DFT results

C<sub>3</sub>Si<sub>2</sub>Zr (space group Imm2, #44), in the TiSi<sub>2</sub>C<sub>3</sub> lattice by r²SCAN (remark: without LO-TO splitting) -> ω<sub>max</sub>(Γ) 879 1/cm
Br<sub>2</sub>CdCl<sub>2</sub>Na<sub>2</sub> (space group I4/mmm, #139) by GGA-PBEsol -> enthalpy of formation -1.35 eV/atom
beta-lithium nitride by RS-DDH -> theoretical bandgap energy 2.60 eV; vs observed: Li3N (hexagonal alpha-Li3N, P6/mmm): band gap 2.18 eV (single crystal, optical measurement)
Br<sub>4</sub>Cl<sub>2</sub>CsLiSn (space group C2, #5), biaxial ε<sub>∥</sub> = -2%, (001) plane by HSE -> longest center-to-vertex distance in the Br coordination polyhedron 2.771 Å, ε<sub>zz</sub> (z normal to the (001) plane) 1.731 %
Co<sub>3</sub>Mg<sub>4</sub>PtSb<sub>4</sub> (space group P-43m, #215) by GGA-PBEsol -> v<sub>L</sub> (polycrystal) 4.741 km/s, polycrystalline transverse sound velocity 2.530 km/s, θ<sub>D</sub> from elastic constants 318.1 K
Zr2Zn2Sn (space group Cmmm) by HSE -> θ<sub>D</sub> from elastic constants 364.7 K
Rh3Sn (space group I4/mmm), -1% biaxial strain in the (100) plane by GGA-PBEsol -> lowest q = 0 optical phonon frequency ν<sub>opt</sub> (minus sign if imaginary) 140.2 1/cm
Au<sub>2</sub>GaY<sub>3</sub> (space group P4/mmm, #123) by HSE12s -> density of electronic states g(E) within roughly 0.2 eV on either side of the Fermi level 0.453 states/eV per atom
AsBeNa (space group P4/nmm, #129) by HSE (remark: doubtful) -> electron band mass 0.45 m_0
Al<sub>2</sub>Ga<sub>3</sub>InN<sub>6</sub> (space group P1, #1) by GGA-PBEsol -> theoretical bandgap energy 2.06 eV
AlB2-type zirconium diboride, uniaxial strain ε = -1.6% along [1-100] by SevenNet-l3i5 (machine-learned potential) -> mean atomic volume 10.3 Å3/atom; vs observed: unstrained ZrB2 (P6/mmm): volume 10.18 Å³/atom (diffraction)
AsGa<sub>2</sub>InSb<sub>2</sub> (space group Imm2, #44) by GGA-PBEsol -> θ<sub>D</sub> from elastic constants 249.9 K
CdIn<sub>2</sub>O<sub>6</sub>Zn<sub>2</sub> (space group R3m, #160), biaxial ε<sub>∥</sub> = +1.5%, (11-20) plane by DSH -> theoretical bandgap energy 2.85 eV
Ag<sub>2</sub>I<sub>4</sub>Sr (space group C2/m, #12) by GGA-PBEsol -> harmonic mean of the directional hole effective masses 0.728 m_0
In<sub>5</sub>N<sub>3</sub>Sb<sub>2</sub> (space group R-3m, #166), in the In<sub>5</sub>N<sub>3</sub>As<sub>2</sub> lattice by GGA-PBEsol -> lowest q = 0 optical phonon frequency ν<sub>opt</sub> (minus sign if imaginary) 50.21 1/cm
Cu7P (space group Fm-3m) by PET-MAD-S 1.6 (machine-learned potential) -> enthalpy of formation 0.05 eV/atom